Computed values

Compound; Space group; System; Method; Result; experimental value
Si4CGe3; I-42m; P substituting for C, 1 in 8; hybrid DFT (HSE06); "theoretical largest eigenvalue gap in the neighborhood of the Fermi level 0.755 eV; theoretical energy gap between occupied and unoccupied states 0.000 eV"; -
ScSbO4; P2_1/c; neutral oxygen monovacancy (next to 2 Sb and 1 Sc), supercell size: 24 atoms; revPBE0; "theoretical largest eigenvalue gap in the neighborhood of the Fermi level 3.354 eV; theoretical energy gap between occupied and unoccupied states 3.354 eV"; -
Mg2Cd2S3Te; R3m; neutral sulfur monovacancy (next to 3 Cd and 1 Mg), supercell size: 32 atoms; DFT (r2SCAN); "theoretical largest eigenvalue gap in the neighborhood of the Fermi level 0.839 eV; theoretical energy gap between occupied and unoccupied states 0.839 eV"; -
RbCrSe2; R3m; neutral copper interstitial defect, supercell size: 28 atoms; hybrid DFT (HSE06); "theoretical largest eigenvalue gap in the neighborhood of the Fermi level 0.994 eV; theoretical energy gap between occupied and unoccupied states 0.287 eV; total spin moment ms of the cell 22 Bohr magnetons; maximum local spin moment 3.391 Bohr magnetons"; -
Y2Sc4InN7; R-3m; substitutional cadmium on the scandium site (site 2 of 2), 1 in every 12 substituted; DFT-PBEsol; "theoretical largest eigenvalue gap in the neighborhood of the Fermi level 0.739 eV; theoretical energy gap between occupied and unoccupied states 0.000 eV"; -
MoTe2; P-6m2; substitutional tantalum on the molybdenum site (site 2 of 3), 1 in every 12 substituted; DFT (r2SCAN); "theoretical largest eigenvalue gap in the neighborhood of the Fermi level 0.664 eV; theoretical energy gap between occupied and unoccupied states 0.000 eV"; undoped MoTe2 (2H, P63/mmc): band gap = 1.0 eV
Cu2SiSe3; Cmc21; Ga substituting for Si, 1 in 6; hybrid DFT (HSE06); "theoretical largest eigenvalue gap in the neighborhood of the Fermi level 1.602 eV; theoretical energy gap between occupied and unoccupied states 0.000 eV"; -
K2AuAsS4; P2_1/m; neutral potassium monovacancy (6-fold site), supercell size: 32 atoms; hybrid DFT (HSE06); "theoretical largest eigenvalue gap in the neighborhood of the Fermi level 1.852 eV; theoretical energy gap between occupied and unoccupied states 0.000 eV"; -